First-principles data

With rev-vdW-DF2, we obtain for BN (space group P-6m2) (at p = 4.5 GPa) (remark: doubtful: two programs disagree under rev-vdW-DF2) a mean lattice thermal conductivity at 300 K of 308.8 W/(m K), a lattice thermal conductivity across the c axis at 300 K of 454.0 W/(m K) and a mean lattice thermal conductivity at 300 K with a single isotope of each element of 364.8 W/(m K). Experiment gives BN (hexagonal, P63/mmc) at ambient pressure a thermal conductivity of 400 W/(m K) (in the basal plane, 298 K, bulk, approximate). Experiment gives BN (zincblende, F-43m) at ambient pressure a thermal conductivity of 7.4 W/(cm K).
With PET-MAD-S 1.6 (machine-learned potential), we obtain for PtGeSe (space group Pca21) a mean lattice thermal conductivity at 300 K of 15.18 W/(m K) and a mean lattice thermal conductivity at 300 K with a single isotope of each element of 15.60 W/(m K).
Calculations on Sc2GaAl2N5 (space group R-3m) with r2SCAN meta-GGA (remark: doubtful: the k-mesh, or the interpolation on it, may be too coarse) yield a mean lattice thermal conductivity at 300 K of 9.218 W/(m K), a lattice thermal conductivity along the c axis at 300 K of 5.755 W/(m K) and a mean lattice thermal conductivity at 300 K with a single isotope of each element of 9.236 W/(m K).
Calculations on NaSbS2 (space group C2/c) with PET-MAD-S 1.6 (machine-learned potential) yield a mean lattice thermal conductivity at 300 K of 1.431 W/(m K) and a mean lattice thermal conductivity at 300 K with a single isotope of each element of 1.436 W/(m K).
With PET-OMat-S (machine-learned potential), we obtain for CaZn2P2 (space group P-3m1) (-1.5% biaxial strain in the (0001) plane) a mean lattice thermal conductivity at 300 K of 5.509 W/(m K), a lattice thermal conductivity across the c axis at 300 K of 6.113 W/(m K), a lattice thermal conductivity along the c axis at 300 K of 4.302 W/(m K) and a mean lattice thermal conductivity at 300 K with a single isotope of each element of 5.660 W/(m K). Experiment gives unstrained CaZn2P2 (P-3m1) a thermal conductivity of 3.3 W/(m K) (295 K, experimental lattice thermal conductivity).
With PET-MAD-S 1.6 (machine-learned potential), we obtain for GaSe (space group Pnnm) a mean lattice thermal conductivity at 300 K of 5.367 W/(m K) and a mean lattice thermal conductivity at 300 K with a single isotope of each element of 5.460 W/(m K). In the lab, GaSe (P-6m2) shows a thermal conductivity of 16.2 W/(m K) (single crystal, in the basal plane, 300 K, read from curves of Guseinov & Rasulov 1966).
Calculations on AgAlSe2 (space group P-4m2) with PET-OMAD-S (machine-learned potential) yield a mean lattice thermal conductivity at 300 K of 1.784 W/(m K), a lattice thermal conductivity across the c axis at 300 K of 2.040 W/(m K), a lattice thermal conductivity along the c axis at 300 K of 1.273 W/(m K) and a mean lattice thermal conductivity at 300 K with a single isotope of each element of 1.794 W/(m K).
With r2SCAN meta-GGA, we obtain for AlBP2 (space group Pmc21) a mean lattice thermal conductivity at 300 K of 85.43 W/(m K) and a mean lattice thermal conductivity at 300 K with a single isotope of each element of 86.53 W/(m K).
With DFT (PBEsol), we obtain for anatase TiO2 ([100]–[001] shear strain: +4.5%) (remark: doubtful) a mean lattice thermal conductivity at 300 K of 8.458 W/(m K), a lattice thermal conductivity along the c axis at 300 K of 5.080 W/(m K) and a mean lattice thermal conductivity at 300 K with a single isotope of each element of 8.483 W/(m K). Experimentally, TiO2 (I41/amd) has a thermal conductivity of 4.3 W/(m K) (film, 345 nm, along c, 295 K, time-domain thermoreflectance). Experimentally, TiO2 (anatase, I41/amd) has a thermal conductivity of 5.7 W/(m K) (300 nm polycrystalline sputtered film, through-thickness, electrical conductivity below 3 S/m, pulsed light heating thermoreflectance).
Calculations on LiTaRuSn (space group F-43m) with r2SCAN meta-GGA yield a mean lattice thermal conductivity at 300 K of 18.45 W/(m K) and a mean lattice thermal conductivity at 300 K with a single isotope of each element of 19.64 W/(m K).
With PET-OMAD-S (machine-learned potential), we obtain for Zr3N4 (space group R-3m) (under biaxial strain of -1.6% in the (0001) plane) a mean lattice thermal conductivity at 300 K of 11.24 W/(m K), a lattice thermal conductivity across the c axis at 300 K of 13.15 W/(m K), a lattice thermal conductivity along the c axis at 300 K of 7.425 W/(m K) and a mean lattice thermal conductivity at 300 K with a single isotope of each element of 11.49 W/(m K).
Calculations on SrNbSbO6 (space group P312) with DFT (PBEsol) yield a mean lattice thermal conductivity at 300 K of 4.212 W/(m K), a lattice thermal conductivity across the c axis at 300 K of 4.855 W/(m K), a lattice thermal conductivity along the c axis at 300 K of 2.925 W/(m K) and a mean lattice thermal conductivity at 300 K with a single isotope of each element of 4.218 W/(m K).
With PET-OMat-S (machine-learned potential), we obtain for MgCN2 (space group Pnma) (at p = 1.5 GPa) a mean lattice thermal conductivity at 300 K of 11.19 W/(m K) and a mean lattice thermal conductivity at 300 K with a single isotope of each element of 11.49 W/(m K).
Calculations on MgCdSSe (space group P3m1) (under biaxial strain of -1% in the (0001) plane) with PET-OMAD-S (machine-learned potential) yield a mean lattice thermal conductivity at 300 K of 7.410 W/(m K), a lattice thermal conductivity across the c axis at 300 K of 7.964 W/(m K), a lattice thermal conductivity along the c axis at 300 K of 6.300 W/(m K) and a mean lattice thermal conductivity at 300 K with a single isotope of each element of 7.618 W/(m K).
Calculations on tungstenite (WS2) (space group P63/mmc) with PET-OMAD-S+D3(BJ) (machine-learned potential) yield a mean lattice thermal conductivity at 300 K of 120.6 W/(m K), a lattice thermal conductivity across the c axis at 300 K of 177.4 W/(m K), a lattice thermal conductivity along the c axis at 300 K of 7.064 W/(m K) and a mean lattice thermal conductivity at 300 K with a single isotope of each element of 155.0 W/(m K). Experimentally, it has a thermal conductivity of 53 W/(m K) (bilayer), a thermal conductivity of 124 W/(m K) (in the basal plane, 295 K) and a thermal conductivity of 2.9 W/(m K) (along c, 295 K, frequency-domain thermoreflectance).
Calculations on α-CuInSe2 (uniaxial strain ε = +0.8% along [110]) with PET-MAD-S 1.6 (machine-learned potential) yield a mean lattice thermal conductivity at 300 K of 6.005 W/(m K), a lattice thermal conductivity across the c axis at 300 K of 5.915 W/(m K), a lattice thermal conductivity along the c axis at 300 K of 6.186 W/(m K) and a mean lattice thermal conductivity at 300 K with a single isotope of each element of 6.037 W/(m K). When unstrained CuInSe2 (I-42d) is measured, the thermal conductivity is 0.086 W/(cm K), or 8.6 W/(m K) (273 K). When unstrained CuInSe2 (chalcopyrite, I-42d) is measured, the thermal conductivity is 3.7 W/(m K) (300 K).
With PET-MAD-S 1.6+D3(BJ) (machine-learned potential), we obtain for α-AgAlO2 (under biaxial strain of -1.6% in the (0001) plane) a mean lattice thermal conductivity at 300 K of 61.03 W/(m K), a lattice thermal conductivity across the c axis at 300 K of 67.36 W/(m K), a lattice thermal conductivity along the c axis at 300 K of 48.36 W/(m K) and a mean lattice thermal conductivity at 300 K with a single isotope of each element of 61.89 W/(m K).
Calculations on cubic SrF2 (space group Fm-3m) with DFT (PBEsol) yield a mean lattice thermal conductivity at 300 K of 8.027 W/(m K) and a mean lattice thermal conductivity at 300 K with a single isotope of each element of 8.038 W/(m K). As measured, it has a thermal conductivity of 0.1 W/(cm K).
Calculations on Ga3As2Sb (space group Pmn21) with PET-MAD-S 1.6 (machine-learned potential) yield a mean lattice thermal conductivity at 300 K of 19.14 W/(m K) and a mean lattice thermal conductivity at 300 K with a single isotope of each element of 19.49 W/(m K).
With PET-OMat-S (machine-learned potential), we obtain for Cd3SeTe2 (space group P3m1) a mean lattice thermal conductivity at 300 K of 4.062 W/(m K), a lattice thermal conductivity across the c axis at 300 K of 4.027 W/(m K), a lattice thermal conductivity along the c axis at 300 K of 4.131 W/(m K) and a mean lattice thermal conductivity at 300 K with a single isotope of each element of 4.117 W/(m K).
Calculations on GaAlN2 (space group P4/nmm) (at 2 GPa) with PET-OMat-S (machine-learned potential) yield a mean lattice thermal conductivity at 300 K of 14.14 W/(m K), a lattice thermal conductivity across the c axis at 300 K of 15.06 W/(m K), a lattice thermal conductivity along the c axis at 300 K of 12.31 W/(m K) and a mean lattice thermal conductivity at 300 K with a single isotope of each element of 14.21 W/(m K).
With PET-OMat-S (machine-learned potential), we obtain for NbCoSi (space group F-43m) (uniaxial strain ε = +1.5% along [111]) a mean lattice thermal conductivity at 300 K of 28.32 W/(m K), a lattice thermal conductivity across the c axis at 300 K of 28.56 W/(m K), a lattice thermal conductivity along the c axis at 300 K of 27.83 W/(m K) and a mean lattice thermal conductivity at 300 K with a single isotope of each element of 28.46 W/(m K).
With DFT (PBEsol), we obtain for SnSiO4 (space group Cmmm) (+2% uniaxial strain along [001]) (remark: doubtful: two programs disagree under PBEsol) a mean lattice thermal conductivity at 300 K of 20.75 W/(m K).
Calculations on AlTe (space group R3m) (at p = 4 GPa) with PET-MAD-S 1.6+D3(BJ) (machine-learned potential) yield a mean lattice thermal conductivity at 300 K of 12.27 W/(m K), a lattice thermal conductivity across the c axis at 300 K of 15.80 W/(m K), a lattice thermal conductivity along the c axis at 300 K of 5.222 W/(m K) and a mean lattice thermal conductivity at 300 K with a single isotope of each element of 13.44 W/(m K).
With PET-MAD-S 1.6 (machine-learned potential), we obtain for ordered Ga0.375Al0.625N (space group P3m1) a mean lattice thermal conductivity at 300 K of 126.6 W/(m K), a lattice thermal conductivity across the c axis at 300 K of 156.5 W/(m K), a lattice thermal conductivity along the c axis at 300 K of 66.82 W/(m K) and a mean lattice thermal conductivity at 300 K with a single isotope of each element of 132.9 W/(m K).
Calculations on LiHfRhGe (space group F-43m) with r2SCAN meta-GGA yield a mean lattice thermal conductivity at 300 K of 14.22 W/(m K) and a mean lattice thermal conductivity at 300 K with a single isotope of each element of 15.42 W/(m K).
Calculations on Zn3S2Se (space group P3m1) (under biaxial strain of -1.5% in the (0001) plane) with PET-OMAD-S+D3(BJ) (machine-learned potential) yield a mean lattice thermal conductivity at 300 K of 18.04 W/(m K), a lattice thermal conductivity across the c axis at 300 K of 18.61 W/(m K), a lattice thermal conductivity along the c axis at 300 K of 16.89 W/(m K) and a mean lattice thermal conductivity at 300 K with a single isotope of each element of 19.07 W/(m K).
With DFT (PBEsol), we obtain for InN (space group F-43m) a mean lattice thermal conductivity at 300 K of 114.1 W/(m K) and a mean lattice thermal conductivity at 300 K with a single isotope of each element of 115.5 W/(m K). When InN (P63mc) is measured, the thermal conductivity is 1.2 W/(cm K).
With r2SCAN meta-GGA, we obtain for MgZn2S3 (space group R3m) a mean lattice thermal conductivity at 300 K of 15.01 W/(m K), a lattice thermal conductivity across the c axis at 300 K of 16.39 W/(m K), a lattice thermal conductivity along the c axis at 300 K of 12.23 W/(m K) and a mean lattice thermal conductivity at 300 K with a single isotope of each element of 15.62 W/(m K).
With r2SCAN meta-GGA, we obtain for wurtzite BP (space group P63mc) a mean lattice thermal conductivity at 300 K of 402.4 W/(m K), a lattice thermal conductivity across the c axis at 300 K of 425.5 W/(m K), a lattice thermal conductivity along the c axis at 300 K of 356.1 W/(m K) and a mean lattice thermal conductivity at 300 K with a single isotope of each element of 436.6 W/(m K). Experimentally, BP (F-43m) has a thermal conductivity of 350 W/(m K) (300 K) and a thermal conductivity of 540 W/(m K).
Calculations on delafossite AgInO2 with r2SCAN meta-GGA yield a mean lattice thermal conductivity at 300 K of 21.55 W/(m K) and a mean lattice thermal conductivity at 300 K with a single isotope of each element of 21.65 W/(m K).
With r2SCAN meta-GGA, we obtain for Tl2PBi (space group I-42d) (remark: doubtful; metallic, and in good metals electrons carry most of the heat; the lattice part leaves out scattering by electrons, so may be too high) a mean lattice thermal conductivity at 300 K of 0.963 W/(m K), a lattice thermal conductivity across the c axis at 300 K of 1.043 W/(m K) and a mean lattice thermal conductivity at 300 K with a single isotope of each element of 0.964 W/(m K).